Task: estimate the GGA-PBE result for Li2HfWO6 (C2) (uniaxial strain ∥ [001]: -1.6%).
Answer: strain-induced change in total energy 1.327 meV per atom and uniaxial stress (+ tensile, − compressive) -1.681 GPa

Task: estimate the GGA-PBE result for ordered Ge0.125Si0.875 (R3).
Answer: density of states N(E) averaged over approximately EF ± 0.2 eV 0.096 states/eV per atom

Task: estimate the GGA-PBE result for GeV7C7Sn (P3m1) (remark: doubtful: it includes the strain energy of another functional's geometry).
Answer: formation energy 0.18 eV per atom

Task: estimate the SevenNet-0 (machine-learned potential) result for Y4AlN5 (I4/mmm).
Answer: lowest ω_opt(Γ) (< 0 if imaginary) -341.9 cm-1

Task: estimate the PET-OMat-S (machine-learned potential) result for AgCu2AuSn2 (I4mm).
Answer: bulk elastic modulus 80 GPa

Task: estimate the GGA-PBE result for LuMnSi3 (P63/mmc).
Answer: net magnetization 0.21 Bohr magnetons per atom

Task: estimate the r²SCAN result for ordered Ge0.75Si0.25 (P-6m2) (uniaxial strain ∥ [0001]: -1.5%).
Answer: strain-induced change in total energy 3.024 meV per atom and uniaxial stress (+ tensile, − compressive) -2.804 GPa

Q: What does r²SCAN give for ordered Sr0.5Ca0.5TaO3 (Imm2) (biaxially strained by -1.2% in the (001) plane)?
A: The cell length a is 5.586 Å, the unit-cell edge length b is 7.853 Å, the unit-cell parameter c is 5.743 Å, the ρ_calc is 7.718 g/cm3, the average nearest-neighbor distance is 2.111 Å and the minimum distance from Sr to its nearest neighbors is 2.517 Å.

Task: estimate the SevenNet-l3i5+D3(BJ) (machine-learned potential) result for cubic perovskite CsCdCl3 (biaxially strained by +3% in the (001) plane).
Answer: V/N 30.4 A^3/atom
Measurements on unstrained CsCdCl3 (Pm-3m) find a volume of 28.12 Å³/atom (diffraction).

Q: What does GGA-PBE give for GeSiO4 (C2) (-1.2% biaxial strain in the (001) plane)?
A: The strain-induced change in total energy is 1.058 meV per atom and the mean biaxial stress (tension positive) is -0.852 GPa.

Task: estimate the GGA-PBEsol result for B4Si (R-3m).
Answer: formation energy 0.24 eV per atom
In experiments on it, the formation enthalpy is -86.56 kJ/mol (298 K).

Q: What does LDA give for Ti2VSnSe8 (P-3m1) (biaxially strained by -2.4% in the (0001) plane)?
A: The density of states N(E) averaged over approximately EF ± 0.4 eV is 0.447 states/eV per atom, the spin polarization P close to the Fermi level is 13.13 % and the largest atomic spin magnetic moment is 0.773 Bohr magnetons.